Within DFT (r2SCAN), 27H-silicon carbide (-0.5% [11-20] uniaxial strain) is found to have a calculated minimum direct band gap of 3.472 eV. In experiments on unstrained SiC (3C, F-43m), the smallest direct gap is 6.0 eV (298 K).

Pb2Sn2SSe3 [No. 156] (under an applied pressure of 4.5 GPa) was studied in hybrid DFT (HSE06), where its calculated minimum direct band gap equals 0.837 eV.

Within HISS, C23H25NO4 [No. 2] is found to have a calculated minimum direct band gap of 2.779 eV.

A two-dimensional (2D) nanosheet of indium monosulfide was studied in DFT (r2SCAN), where its calculated minimum direct band gap equals 2.311 eV.

Within DD-RSH-CAM, cesium uranyl chloride [No. 12] (under biaxial strain of +0.75% in the (001) plane) is found to have a calculated minimum direct band gap of 7.097 eV.

Within MS1, corundum-type Mg4Ta2O9 [P-3c1] (at 3 GPa) is found to have a calculated minimum direct band gap of 4.727 eV.

Within DSH, ScCs2I5 [No. 123] (+1.5% strain along the [001] axis, no transverse cell relaxation) is found to have a calculated minimum direct band gap of 4.760 eV.

Within CAM-B3LYP, C6H5NO3 [No. 11] (under an applied pressure of 1 GPa) is found to have a calculated minimum direct band gap of 6.953 eV.

Within sX-LDA, Ga2In2P2AsSb [No. 5] is found to have a calculated minimum direct band gap of 0.534 eV.

Mg4TaNbO9 [P3c1] was studied in hybrid DFT (HSE06), where its calculated minimum direct band gap equals 5.494 eV.

Within DD-RSH-CAM, 3C-aluminum nitride (sheared by +4.5% between the [110] and [001] axes) is found to have a calculated minimum direct band gap of 6.075 eV. Experiment gives AlN (F-43m) a smallest direct gap of 5.93 eV (film, spectroscopic ellipsometry).

Within DFT (LDA), HgInTeI [P3m1] (+1.6% biaxial strain in the (0001) plane, other dimensions held) is found to have a calculated minimum direct band gap of 0.498 eV.

Within GW (G₀W₀@PBE), SnGe3Se3Te [No. 6] (sheared by +2.25% between the [010] and [100] axes) is found to have a calculated minimum direct band gap of 0.976 eV.

Pb3MgS3Se [No. 160] (under biaxial strain of +4.5% in the (0001) plane, other dimensions fixed) was studied in revPBE0, where its calculated minimum direct band gap equals 1.887 eV and its median energy of optical transitions equals 4.401 eV.

TiZr3Se8 [No. 166] (under an applied pressure of 1 GPa) was studied in HSE06+D3(BJ), where its calculated minimum direct band gap equals 0.490 eV.

B4N2PAs [No. 8] was studied in MS-B86bl, where its calculated minimum direct band gap equals 0.438 eV.

Within revM06, Pb2ZnCdCs4 [No. 12] is found to have a calculated minimum direct band gap of 1.527 eV.

Within hybrid DFT (HSE06), BaLaZnNbO6 [P1] (-2% uniaxial strain along [001]) is found to have a calculated minimum direct band gap of 4.883 eV.

InGa2PAs2 [No. 156] (under biaxial strain of +3% in the (0001) plane, other dimensions fixed) was studied in hybrid DFT (HSE06), where its calculated minimum direct band gap equals 0.678 eV, its strain energy per atom equals 22.32 meV per atom and its mean in-plane stress (negative in compression) equals 4.628 GPa.

Within DFT (PBEsol), AgAsSeS [No. 160] (remark: doubtful: the gap is so narrow that the bands may be crossed or inverted) is found to have a calculated minimum direct band gap of 0.833 eV.

SnCa2SiP4 [No. 82] was studied in hybrid DFT (HSE06), where its calculated minimum direct band gap equals 2.573 eV and its harmonic mean of the directional hole effective masses equals 0.440 m₀.

C2F6Te [No. 11] was studied in rev-vdW-DF2, where its calculated minimum direct band gap equals 2.423 eV.

strontium orthostannate [No. 138] (under biaxial strain of +1.2% in the (001) plane) was studied in DFT (r2SCAN), where its calculated minimum direct band gap equals 3.465 eV. Experiment gives unstrained Sr2SnO4 (Cmce) an optical gap of 4.6 eV (roughly, at an unstated temperature, by optical absorption).

Within HSE06+D3(BJ), Sc4Se3Te3 [No. 166] is found to have a calculated minimum direct band gap of 1.868 eV.

ZnSe [P42/mnm] (-1.5% biaxial strain in the (100) plane) was studied in hybrid DFT (HSE06), where its calculated minimum direct band gap equals 2.541 eV, its harmonic mean of the directional hole effective masses equals 0.379 m₀, its strain energy per atom equals 2.591 meV per atom and its mean in-plane stress (negative in compression) equals -1.079 GPa. As measured, unstrained ZnSe (F-43m) has a band gap of 2.58 eV (298 K, direct) and a hole mass of 0.6 m_e (density-of-states).

C6H4BCl3N2Se [No. 12] (under an applied pressure of 6 GPa) was studied in HISS, where its calculated minimum direct band gap equals 2.029 eV and its harmonic mean of the directional hole effective masses equals 1.206 m₀.

Within DFT (r2SCAN), LiInGa4Se8 [P-42m] is found to have a calculated minimum direct band gap of 1.405 eV.

Within DFT (LDA), tetragonal CaTiO3 [I4/mcm] (+2.25% shear strain between [100] and [001]) is found to have a calculated minimum direct band gap of 2.261 eV. When unstrained CaTiO3 (orthorhombic perovskite, Pnma) is measured, the smallest direct gap is 3.5 eV (Gamma-Gamma, approximate).

Within HSE06+D3, C4H10F4GeS2 [No. 14] is found to have a calculated minimum direct band gap of 6.008 eV.

Within hybrid DFT (HSE06), KInS2 [Pna21] (+2% biaxial strain in the (100) plane) is found to have a calculated minimum direct band gap of 3.009 eV.

Within hybrid DFT (HSE06), Sn2PbRb2Se4 [No. 12] is found to have a calculated minimum direct band gap of 1.276 eV.

Within r2SCANh, Cd2AgCu3Si2Te8 [No. 5] is found to have a calculated minimum direct band gap of 1.246 eV.